monoclinic NbVSe4 (niobium vanadium selenide) (Pm)
functional: rVV10
V/N: 22.1 Å3/atom

trigonal PbMg2Cl6 (lead magnesium chloride) (P-31m)
functional: PET-OMAD-S (machine-learned potential)
V/N: 24.7 Å3/atom

cubic Sn3PbTe4 (tin lead telluride) (Pm-3m), at 3 GPa
functional: MS1
V/N: 30.2 Å3/atom

NpAsSe (P4/nmm)
functional: OFR2
V/N: 21.9 Å3/atom

cubic LaFeO3 (Pm-3m)
functional: PBEsol+U
V/N: 12.0 Å3/atom
lab value: LaFeO3 (Pnma): volume = 12.14 Å³/atom (275 K, diffraction)

triclinic C16H4Cl4N4 (P-1)
functional: HSE06+D3
V/N: 13.2 Å3/atom
lab value: volume = 12.89 Å³/atom (296 K, diffraction)

NaGaSe2 (Ibam)
functional: HSE06+D3
V/N: 22.6 Å3/atom

monoclinic SnSi5 (tin silicide) (P2/c)
functional: PET-OMat-S (machine-learned potential)
V/N: 22.6 Å3/atom

trigonal HfGeSi2O8 (P3), -1.6% biaxial strain in the (0001) plane
functional: r²SCAN
V/N: 18.1 Å3/atom

FeSi-type PtAl, +0.5% uniaxial strain along [110]
functional: r²SCAN
V/N: 14.5 Å3/atom

In3GaS4Te2 (Cm), at 4.5 GPa
functional: r²SCAN
V/N: 25.8 Å3/atom

cubic Cs2PoBr6 (Fm-3m)
functional: PBEsol+D3(BJ)-ATM+SOC
V/N: 34.1 Å3/atom
lab value: volume = 36.87 Å³/atom (diffraction)

Pb4Sn2Se5Te (P3m1), at 2 GPa
functional: CAM-B3LYP+SOC
V/N: 30.4 Å3/atom

tetragonal V5MnSi2 (vanadium manganese silicide) (P-4m2), +1.5% uniaxial strain along [001]
functional: PBEsol
V/N: 12.2 Å3/atom

monoclinic ScBi3Ru2O9 (scandium bismuth ruthenium oxide) (C2/m), at 10 GPa
functional: HSE06
V/N: 12.3 Å3/atom

Ti4Pt5Pd (P4/mmm)
functional: HSE06
V/N: 15.1 Å3/atom

orthorhombic Pd-Zn-Al compound Pd5ZnAl2 (Cmmm)
functional: r²SCAN
V/N: 14.3 Å3/atom

cubic Rb2LiBiF6 (rubidium lithium bismuth fluoride) (Fm-3m)
functional: PET-MAD-S 1.6+D3(BJ) (machine-learned potential)
V/N: 15.9 Å3/atom

monoclinic La8Sb3As2S3 (C2/m), +0.5% uniaxial strain along [001]
functional: PET-OMat-S (machine-learned potential)
V/N: 30.3 Å3/atom

HI (Fm-3m), at 1.5 GPa
functional: LDA
V/N: 16.6 Å3/atom
lab value: HI (C2/c) at ambient pressure: volume = 28.91 Å³/atom (diffraction)

monoclinic In2Cu3SnSb3 (indium copper tin antimonide) (Cm), -3% uniaxial strain along [010]
functional: PBEsol
V/N: 21.8 Å3/atom

trigonal CuCoRhF6 (copper cobalt rhodium fluoride) (P312)
functional: PBEsol
V/N: 11.9 Å3/atom

tetragonal AmOBr (P4/nmm)
functional: rev-vdW-DF2
V/N: 20.2 Å3/atom
lab value: volume = 20.20 Å³/atom (diffraction)

cubic Cs2LiAlH6 (cesium lithium aluminum hydride) (Fm-3m)
functional: LAK
V/N: 15.5 Å3/atom

orthorhombic Sr4Pt3P (strontium platinum phosphide) (Pmm2)
functional: r2SCAN+rVV10
V/N: 26.3 Å3/atom

tetragonal Y-V-Ru compound YV2Ru3 (P4/mmm), at 9 GPa
functional: MACE-MPA-0 (machine-learned potential)
V/N: 15.1 Å3/atom

tetragonal Rh-Ni-Cu-Al compound RhNiCu3Al5 (P4mm), +2% biaxial strain in the (100) plane
functional: HSE06
V/N: 13.1 Å3/atom

monoclinic Y2Cr2C3 (yttrium chromium carbide) (C2/m), -2% biaxial strain in the (001) plane
functional: PET-OMat-S (machine-learned potential)
V/N: 13.1 Å3/atom

Tl2CaPbBr6 (Fm-3m)
functional: HSE06
V/N: 39.2 Å3/atom

hexagonal W3GaC2 (tungsten gallium carbide) (P63/mmc), at 8 GPa
functional: r²SCAN
V/N: 12.0 Å3/atom

tetragonal V-Fe-Ni compound VFe2Ni5 (I4/mmm)
functional: PET-OMat-S (machine-learned potential)
V/N: 11.2 Å3/atom

RbCoF3 (P4/mmm)
functional: r²SCAN
V/N: 13.7 Å3/atom